DFT results

When Co2Rh (No. 164) is calculated with GGA-PBE, the density ρ is 9.980 g/cc, the average nearest-neighbor distance ⟨d_NN⟩ is 2.507 Å, the cell parameter a is 2.606 Å, the length of lattice vector c is 6.245 Å and the average Rh-site bond length (12 nearest neighbors) is 2.615 Å.
When L10 FeNi (No. 123) ([110] axis strained uniaxially by -2%) is calculated with GGA-PBEsol, the electronic DOS in a window of about ±0.2 eV centered on the Fermi energy is 0.631 states/eV per atom, the Fermi-surface average of v_F is 4.520 10⁵ m/s, the DOS spin polarization near E_F is -25.19 %, the maximum atom-resolved spin moment is 2.506 μ_B, the strain energy E_s is 1.657 meV/atom and the stress along the uniaxial loading direction (positive for tension) is -2.491 GPa. Experiment gives unstrained FeNi (alloy, Fm-3m) an ordered moment of 2.6 μB (for Fe, neutron diffuse scattering).
When RuCo3NiSi10 (No. 8) (P = 4 GPa) is calculated with r2SCAN+rVV10 (remark: doubtful: the cells may differ in a second way, such as a distortion that only some of them made, so their differences needn't come from the stated change), the electronic DOS in a window of about ±0.4 eV centered on the Fermi energy is 0.263 states/eV per atom.
We ran GGA-PBEsol on CoPd (R-3m) (at 3 GPa) and found that its total magnetic moment per atom is 1.08 Bohr magnetons per atom. As measured, CoPd (alloy, Fm-3m) at ambient pressure has a saturation moment per atom of 1.165 μB (magnetic induction).
We ran PET-OMAD-S (machine-learned potential) on PdPt3SiGe3 (No. 6) (under biaxial strain of -1.5% in the (001) plane) and found that its strain energy E_s is 4.955 meV/atom and its average in-plane stress (tensile positive) is -3.423 GPa.
We ran r²SCAN on La6AlPb (No. 123) and found that its average volume per atom is 32.0 Å^3/atom.
We ran r²SCAN on FeCoPdNi (No. 47) (under biaxial strain of -3% in the (100) plane) and found that its electronic DOS in a window of about ±0.2 eV centered on the Fermi energy is 0.469 states/eV per atom, its DOS spin polarization near E_F is -44.03 % and its maximum atom-resolved spin moment is 3.120 μ_B.
We ran GGA-PBEsol on Ru3Ir2Co (No. 164) ([0001] axis strained uniaxially by -0.75%) and found that its calculated electronic band gap is 0.00 eV.
We ran r²SCAN on NaCuH2S2 (No. 5) and found that its average volume per atom is 19.4 Å^3/atom.
We ran DFT-LDA on Ti3Mn (Pm-3m) and found that its total magnetic moment per atom is 0.35 Bohr magnetons per atom.
We ran r²SCAN on HfNbTi2Si4 (Pmmm) (at 5 GPa) and found that its longest Si–neighbour distance in the first coordination sphere is 2.955 Å and its ΔV/V_0 is -3.593 %.
We ran GGA-PBE on In2GaSb3 (No. 8) and found that its enthalpy of formation is -0.11 eV atom⁻¹.